When AgCuGa2O4 [P-6m2] ((0001) in-plane biaxial strain of -2.4%) is calculated with HSE06 (remark: without LO-TO splitting), the highest phonon wavenumber at q = 0 (without LO–TO splitting) is 757 cm⁻¹.

We ran r2SCAN on CdHg4Se5 [I-4] (remark: without LO-TO splitting) and found that its highest phonon wavenumber at q = 0 (without LO–TO splitting) is 181 cm⁻¹.

When Hf2GaSb3 [P-4m2] is calculated with PBEsol (remark: without LO-TO splitting), the highest phonon wavenumber at q = 0 (without LO–TO splitting) is 202 cm⁻¹.

When Sc2InC [R-3m] is calculated with HISS (remark: without LO-TO splitting), the highest phonon wavenumber at q = 0 (without LO–TO splitting) is 541 cm⁻¹.

We ran PBEsol on AgNO3 [R-3c] (remark: without LO-TO splitting) and found that its highest phonon wavenumber at q = 0 (without LO–TO splitting) is 1289 cm⁻¹.

When Cu5Au [C2/m] (constrained to the Cu5In lattice) is calculated with r2SCAN (remark: without LO-TO splitting), the highest phonon wavenumber at q = 0 (without LO–TO splitting) is 212 cm⁻¹.

We ran PBEsol on KLu2FeSe6 [R-3] (remark: without LO-TO splitting) and found that its highest phonon wavenumber at q = 0 (without LO–TO splitting) is 205 cm⁻¹.

We ran PBEsol on SrGa2S4 [I422] (remark: without LO-TO splitting) and found that its highest phonon wavenumber at q = 0 (without LO–TO splitting) is 393 cm⁻¹.

When Rh5Cu [P4/mmm] (under 16 GPa) is calculated with PET-OMat-S (machine-learned potential) (remark: without LO-TO splitting), the highest phonon wavenumber at q = 0 (without LO–TO splitting) is 281 cm⁻¹.

We ran PET-OMat-S (machine-learned potential) on Cs2Al2As2S [C2/m] (under 2 GPa) (remark: without LO-TO splitting) and found that its highest phonon wavenumber at q = 0 (without LO–TO splitting) is 418 cm⁻¹.

When InGa3P3Sb [P3m1] (under 2 GPa) is calculated with r2SCAN (remark: without LO-TO splitting), the highest phonon wavenumber at q = 0 (without LO–TO splitting) is 378 cm⁻¹.

When K2AgIrCl6 [P-3m1] (+1% uniaxial strain along [1-100]) is calculated with MACE-MPA-0 (machine-learned potential) (remark: without LO-TO splitting), the highest phonon wavenumber at q = 0 (without LO–TO splitting) is 299 cm⁻¹.

We ran PBEsol on Ba2LaTaO6 [C2/m] ((001) in-plane biaxial strain of -2%) (remark: without LO-TO splitting) and found that its highest phonon wavenumber at q = 0 (without LO–TO splitting) is 782 cm⁻¹.

When Ta2Si [I4/mcm] is calculated with r2SCAN (remark: without LO-TO splitting), the highest phonon wavenumber at q = 0 (without LO–TO splitting) is 434 cm⁻¹.

We ran HSE06 on TiAs [P4/nmm] (remark: without LO-TO splitting) and found that its highest phonon wavenumber at q = 0 (without LO–TO splitting) is 275 cm⁻¹.

We ran r2SCAN on B2NSb [R3m] (remark: without LO-TO splitting) and found that its highest phonon wavenumber at q = 0 (without LO–TO splitting) is 1122 cm⁻¹.

When CsCaN3O6 [R3] is calculated with r²SCAN+D4 (remark: without LO-TO splitting), the highest phonon wavenumber at q = 0 (without LO–TO splitting) is 1383 cm⁻¹.

When HfZr2PbO8 [I-42m] (under 5 GPa) is calculated with PBEsol (remark: without LO-TO splitting), the highest phonon wavenumber at q = 0 (without LO–TO splitting) is 680 cm⁻¹.

When ScAl4N5 [I-4m2] (uniaxially strained by -1.5% along [100]) is calculated with PBEsol (remark: without LO-TO splitting), the highest phonon wavenumber at q = 0 (without LO–TO splitting) is 825 cm⁻¹.

We ran PET-OMat-S (machine-learned potential) on MgZnSn2As4 [I-4] ((100)-plane biaxial strain: +2%, cell clamped out of plane) (remark: without LO-TO splitting) and found that its highest phonon wavenumber at q = 0 (without LO–TO splitting) is 269 cm⁻¹.

We ran r2SCAN on Al4BNP4 [R3m] (remark: without LO-TO splitting) and found that its highest phonon wavenumber at q = 0 (without LO–TO splitting) is 721 cm⁻¹.

We ran PET-OMAD-S (machine-learned potential) on HfNbCu2Si4 [P4mm] (remark: without LO-TO splitting) and found that its highest phonon wavenumber at q = 0 (without LO–TO splitting) is 363 cm⁻¹.

We ran PET-OMat-S (machine-learned potential) on Ga7N2P2As3 [R3m] ((0001)-plane biaxial strain: +1.5%, cell clamped out of plane) (remark: without LO-TO splitting) and found that its highest phonon wavenumber at q = 0 (without LO–TO splitting) is 553 cm⁻¹.

We ran PBEsol on CsIBr2 [P63/mmc] (remark: without LO-TO splitting) and found that its highest phonon wavenumber at q = 0 (without LO–TO splitting) is 207 cm⁻¹.

We ran PBEsol on Ba3Lu2O6 [I4/mmm] (remark: without LO-TO splitting) and found that its highest phonon wavenumber at q = 0 (without LO–TO splitting) is 578 cm⁻¹.

When In2GeBr2I2 [C2/m] is calculated with SevenNet-l3i5 (machine-learned potential) (remark: without LO-TO splitting), the highest phonon wavenumber at q = 0 (without LO–TO splitting) is 138 cm⁻¹.

When Ca2RhAgN [P4/mmm] is calculated with PBEsol (remark: without LO-TO splitting), the highest phonon wavenumber at q = 0 (without LO–TO splitting) is 801 cm⁻¹.

We ran r2SCAN on In4NP3 [R3m] ((0001) in-plane biaxial strain of +2%) (remark: without LO-TO splitting) and found that its highest phonon wavenumber at q = 0 (without LO–TO splitting) is 502 cm⁻¹.

When Mn2AlB2 MAB phase ((001) in-plane biaxial strain of +1%) is calculated with MACE-MPA-0 (machine-learned potential) (remark: without LO-TO splitting), the highest phonon wavenumber at q = 0 (without LO–TO splitting) is 774 cm⁻¹.

We ran HSE06 on YRh2Sn [I4/mmm] (shear strain of +1.5% between the [110] and [001] directions) (remark: without LO-TO splitting) and found that its highest phonon wavenumber at q = 0 (without LO–TO splitting) is 214 cm⁻¹.

We ran PBEsol on BaHBrCl [Pm] ((001) in-plane biaxial strain of +0.5%) (remark: without LO-TO splitting) and found that its highest phonon wavenumber at q = 0 (without LO–TO splitting) is 4124 cm⁻¹.

We ran MACE-MPA-0 (machine-learned potential) on CdO [P63mc] (remark: without LO-TO splitting) and found that its highest phonon wavenumber at q = 0 (without LO–TO splitting) is 439 cm⁻¹. Experimentally, CdO (rocksalt, Fm-3m) has a highest zone-centre phonon of 262 cm⁻¹ (infrared measurements).